First-principles data

| compound | space group | case | theory | remark | result | measured |
|---|---|---|---|---|---|---|
| NiAs-type CrAs | P63/mmc | - | LDA (VWN) | - | computed electronic band gap 0.00 eV | CrAs (Pnma): band gap = 0 eV (a metal, no gap) |
| rock-salt RbI | Fm-3m | at 1 GPa | PBEsol | - | VRH shear modulus G 5.99 GPa; modulus of elasticity (Hill average) 15.98 GPa; enthalpy difference with respect to the P63/mmc structure -19.69 meV per atom | RbI (Fm-3m) at ambient pressure: shear modulus = 5 GPa, Young's modulus = 13 GPa (polycrystal, 298 K) |
| hexagonal TaSiC2 | P63mc, hexagonal | - | PBEsol | doubtful: it includes the strain energy of another functional's geometry | enthalpy of formation 0.08 eV/atom | - |
| calcite-type lutetium borate | - | +2% biaxial strain in (0001), no Poisson relaxation | r2SCAN+D3(BJ) | - | electron band mass 0.45 m_e | - |